DFT results

Calculations on Nb8 Pd1 in Fmmm, #69 with r2SCAN+rVV10 yield an energy of formation of -0.07 eV per atom.

Calculations on Ba2 Pt1 Te1 in R-3m, #166 with r2SCAN+rVV10 yield a static permittivity of 15.1.

With r2SCAN+rVV10 with independent particles and r2SCAN+rVV10's gap, where absorption reaches 1 per μm, we obtain for RbCaSb in P4/nmm (remark: by direct transitions alone, 0.12 eV above the indirect gap) a photon energy at which absorption reaches 1 per μm of 2.19 eV.

With r2SCAN, from the optical spectrum, we obtain for Nb1 S2 Sn1 in P-6m2, #187 a plasma energy of the free electrons of 4.45 eV.

With r²SCAN, we obtain for F3 Li1 Pb1 in R3c, #161 a theoretical least direct gap of 4.85 eV.

Calculations on Li4 O6 Sc1 Ta1 in Immm, #71 with G0W0@r2SCAN yield a least direct gap by G0W0 from r2SCAN of 5.95 eV and an excess of the least direct gap over the band gap by G0W0 from r2SCAN of 0.05 eV.

Calculations on Br8 Th1 Zr1 in C2, #5 with HSE06 yield a theoretical least direct gap of 3.72 eV.

With r²SCAN, we obtain for PtAu in P4/mmm a density of 19.93 g/cm³, an energy above competing phases of 77 meV/atom, a cohesive energy of 4.48 eV/atom and a states at Fermi level of 0.68 per eV per atom.

Calculations on BiTaS2 in P-6m2 with r2SCAN+rVV10 yield a plasmonic quality −ε1/ε2 at 633 nm of 0.17 and a reflectance at 633 nm of 46 %.

Calculations on copper ditelluride in Pnnm, #58 with r2SCAN+rVV10 yield a volume of 24.6 Å³ per atom.

With r2SCAN with spin-orbit coupling, by independent particles and with the shift to HSE06's gap, at long wavelengths, we obtain for Ag1 Au3 Se2 in R-3m, #166 (gap: HSE06, wavelength: 589, thickness: 500) a long-wave refractive index by independent particles with spin-orbit coupling of 3.25 and a long-wave birefringence by independent particles with spin-orbit coupling of 0.271.

Calculations on Li1 O1 Rb1 in P2_1/m, #11 with r2SCAN+rVV10 yield an energy of formation of -1.55 eV per atom.

Calculations on Mg1 N4 Sr2 W1 in I-4, #82 with r²SCAN yield a volume of 16.1 Å³ per atom.

Calculations on F4 Hg2 Sn1 in I4/mmm, #139 with r²SCAN yield a density of 6.06 g/cm³, an energy above competing phases of 73 meV/atom, a cohesive energy of 2.93 eV/atom and a states at Fermi level of 0.09 per eV per atom.

Calculations on Al1 Li1 Pd2 in Fm-3m, #225 with r2SCAN, for the best-conducting or the mean polarisation (remark: above a zero of ε1 at 4.10 eV that is too damped to count) yield an energy of the lowest plasmon for the best-conducting or the mean polarisation of 16.99 eV.

With r2SCAN+rVV10, we obtain for Rb4AuCl3 in P4/mmm an energy of formation of -1.76 eV per atom.

Calculations on C4 Cu1 N3 in Ima2, #46 with r²SCAN yield an energy of formation of 0.43 eV per atom.

Calculations on lutetium orthoniobate in P2/c, #13 with r²SCAN (remark: without LO-TO splitting) yield a top optical phonon of 807 cm⁻¹.

With r²SCAN, we obtain for CsF3 in I4/mcm an energy of formation of -1.56 eV per atom.

Calculations on Br1 Cl1 Cs1 F1 in Cm, #8 with r2SCAN+rVV10 yield a volume of 30.4 Å³ per atom.

Calculations on LaCu2Ge2 in I4/mmm with PBEsol yield a ratio of the highest to the lowest resistivity by direction of 1.28, a phonon-limited resistivity at 300 K along the best direction of 11.89 μΩ cm, a resistivity at 300 K of a square wire 8 nm wide of 24.8 μΩ cm, a Drude lifetime of the electrons at 300 K of 13.5 fs, a plasma energy in PBEsol of 5.09 eV and a phonon-limited resistivity at 77 K by Ziman's formula of 2.55 μΩ cm.

Experiment gives BaSO4 (Pnma) a formation enthalpy of -1460 kJ/mol (high-temperature oxide melt solution calorimetry). Calculations on barium sulphate in I4_1/amd, #141 with r²SCAN yield an energy of formation of -2.41 eV per atom.

Calculations on Na2 Tl5 Tm1 in P4/mmm, #123 with r²SCAN yield a volume of 27.5 Å³ per atom.

Calculations on YScBr6 in R3 with r2SCAN+D4 yield a volume of 32.9 Å³ per atom.

Calculations on Al3 Cu2 La1 in P6/mmm, #191 with PBEsol yield a density of 5.55 g/cm³ and a states at Fermi level of 0.33 per eV per atom.

With PBE0, we obtain for As1 In2 O12 P3 in P6_3, #173 an energy of formation of -2.06 eV per atom.

Calculations on Al1 Li1 Lu2 in Fm-3m, #225 with phonons alone in r2SCAN, at 300 K yield a mean free path of electrons at 300 K in r2SCAN of 9.6 nm.

Experimentally, As7 Cs3 (Pbca) has a volume of 36.98 Å³/atom (diffraction). With r²SCAN, we obtain for As7 Cs3 in P1, #1 a volume of 40.2 Å³ per atom.

Calculations on Br3 Cd1 In1 in Pm-3m, #221 (gap: HSE06, wavelength: 589, thickness: 500) with r2SCAN with independent particles and HSE06's gap, at long wavelengths yield a long-wave refractive index by independent particles of 2.10 and a long-wave birefringence by independent particles of 0.000.

With r²SCAN, we obtain for ZrCoH6 in F-43m a volume of 7.5 Å³ per atom.

With r²SCAN, we obtain for Pd2 Th1 Tl1 in Fm-3m, #225 an energy of formation of -0.61 eV per atom.

Calculations on Nb1 O5 Ta1 in Cc, #9 with r2SCAN+D4 yield a density of 7.04 g/cm³ and an energy above competing phases of 0 meV/atom.